Computed values

scheelite SrWO4 [I41/a], +4.5% shear strain between [001] and [100] by PET-OMat-S (machine-learned potential) -> strain energy Es 2.530 meV/atom, shear stress σs 1.149 GPa
PtCu15 [P-6m2, No. 187] by EAM (force field) -> V/N 11.9 Å^3/atom
Ag2FeSe2O6 [R-3m, No. 166] by MACE-MPA-0 (machine-learned potential) (remark: not the ground state) -> elastic stiffness constant C11 122.8 GPa, elastic stiffness constant C12 68.00 GPa, elastic stiffness constant C13 37.33 GPa, elastic stiffness constant C33 87.86 GPa, elastic stiffness constant C44 -11.56 GPa
SbIn3Te6 [P21/m, No. 11] by r2SCAN -> mean distance between the Te site and its first-shell neighbors 3.016 Å
MgCdHg2Te4 [I-4m2, No. 119] by HSE06 -> theoretical energy band gap 0.00 eV
BAl2N2As [P3m1, No. 156] by PBEsol -> theoretical energy band gap 0.43 eV
EuNi [Cmcm, No. 63], in the unit cell of EuPd by r2SCAN -> magnetization M 3.47 μB/atom
AgCu3 [C2/m, No. 12], biaxial ε∥ = -1.2%, (001) plane by HSE06 -> density of states N(E) averaged over approximately EF ± 0.2 eV 0.210 states/eV per atom, Fermi-surface average of vF 13.58 10⁵ m/s
Zn4SSe2Te [Pmm2, No. 25], at 2 gigapascals by PBEsol (remark: without LO-TO splitting) -> top zone-centre optical mode 315 cm^-1
CuGaSiTe4 [I-4, No. 82], in the unit cell of CuInSiTe4 by PBEsol -> elastic stiffness constant C13 20.92 GPa, elastic stiffness constant C33 40.72 GPa, elastic stiffness constant C44 25.90 GPa, VRH Poisson's ratio 0.217, longitudinal sound speed in the polycrystalline material 3.097 km/s, polycrystalline transverse sound velocity 1.862 km/s
ZrCo7 [P-6m2, No. 187], in the unit cell of TiCo7 by MACE-MPA-0 (machine-learned potential) -> shear modulus (VRH average) 74.31 GPa, Young's modulus (Voigt–Reuss–Hill average) 203.5 GPa, elastic stiffness constant C11 354.6 GPa, elastic stiffness constant C12 230.8 GPa, elastic stiffness constant C13 177.6 GPa, elastic stiffness constant C33 452.9 GPa
CoCuO4 [Cmmm, No. 65], in the unit cell of IrCuO4 by PBEsol -> magnetization M 0.41 μB/atom
Tl2TeO2F4 [I4/m] by HSE06 -> theoretical minimum direct energy gap 4.337 eV, elastic stiffness constant C11 20.98 GPa, elastic stiffness constant C12 13.89 GPa, elastic stiffness constant C13 13.62 GPa, elastic stiffness constant C33 31.07 GPa, elastic stiffness constant C44 -25.82 GPa
C5H3I2N [Fmm2, No. 42] by r2SCAN+D3(BJ) -> formation energy per atom 0.03 eV per atom
KLaO2 [P63/mmc, No. 194] by SevenNet-l3i5 (machine-learned potential) -> elastic stiffness constant C44 16.69 GPa, VRH Poisson's ratio 0.300, longitudinal sound speed in the polycrystalline material 4.872 km/s, polycrystalline transverse sound velocity 2.605 km/s, Debye characteristic temperature from elastic data 324.5 K
ordered ZnSe0.125Te0.875 [R3m, No. 160] by PBEsol -> conduction-band effective mass 0.11 m₀
M'-LuTaO4 [P2/c] by MACE-MPA-0 (machine-learned potential) (remark: doubtful: it relaxed to a cell whose proportions differ from the given one's by over 8%) -> formation energy per atom -3.47 eV per atom
WB2 [R-3m] by HSE06 (remark: doubtful: it includes the strain energy of another functional's geometry) -> formation energy per atom -0.34 eV per atom
V11Cu [Immm, No. 71] by HSE06 (remark: doubtful: the average over energy may be far from the value at the Fermi level itself, and can even change the other way) -> density of states N(E) averaged over approximately EF ± 0.4 eV 0.851 states/eV per atom
ZnS [Pm-3m] by HSE06 -> V/N 16.0 Å^3/atom [expt.: ZnS (4-layer polytype, P63mc): volume = 19.81 Å³/atom (diffraction)]
S [P3221, No. 154], (11-20) biaxial strain, ε∥ = +4.5%, ε⊥ = 0 by HSE06+D3 (remark: doubtful) -> conduction-band effective mass 0.78 m₀
Sr2ZnPAs [Cmc21, No. 36] by PBEsol (remark: without LO-TO splitting) -> top zone-centre optical mode 260 cm^-1
AgGaP2Se6 [P-31c], -1% biaxial strain in the (0001) plane by SG4 -> theoretical energy band gap 0.62 eV [expt.: unstrained AgGaP2Se6 (β, trigonal): band gap = 1.91 eV]
C4H8N10O8 [P-1, No. 2] by vdW-DF3-opt2 (remark: doubtful) -> mh* (harmonic average over directions) 6.839 m₀
hcp Cu, biaxial ε∥ = +1.5%, (0001) plane by r2SCAN -> theoretical energy band gap 0.00 eV [expt.: unstrained Cu (Fm-3m): band gap = 0 eV (a metal, no gap)]
MnFeCo6Ga4 [I4/mmm] by PBEsol -> magnetization M 0.79 μB/atom
TiMo2Cu [P4mm] by HSE06 (remark: doubtful: it includes the strain energy of another functional's geometry) -> formation energy per atom 0.06 eV per atom
TaCo5Zn4 [P4/mmm, No. 123] by MACE-MPA-0 (machine-learned potential) (remark: without LO-TO splitting) -> top zone-centre optical mode 226 cm^-1
Mg2Cd4Se2S3Te [Cm, No. 8], strained +3.6% in shear between [100] and [010] by PBEsol -> conduction-band effective mass 0.12 m₀
ordered Ga0.4Sc0.6N [C2/m, No. 12] by SevenNet-l3i5 (machine-learned potential) -> shear modulus (VRH average) 110.7 GPa, Young's modulus (Voigt–Reuss–Hill average) 282.1 GPa, VRH Poisson's ratio 0.274, longitudinal sound speed in the polycrystalline material 8.270 km/s, polycrystalline transverse sound velocity 4.612 km/s, Debye characteristic temperature from elastic data 687.7 K
Mn3FeCo2 [P4/mmm, No. 123] by PBEsol -> density 8.566 g/cm^3, mean distance to the closest neighbouring atom 2.418 Å, cell length a 2.796 Å, lattice parameter c 8.394 Å, average Co-site bond length (14 nearest neighbors) 2.587 Å
IrCo3Ni2 [Amm2] by PBEsol -> density of states N(E) averaged over approximately EF ± 0.2 eV 1.064 states/eV per atom, electron spin polarization in an energy window around EF -34.29 %, shear modulus (VRH average) 116.4 GPa, Young's modulus (Voigt–Reuss–Hill average) 302.8 GPa, maximum atom-resolved spin moment 1.854 μ_B, VRH Poisson's ratio 0.300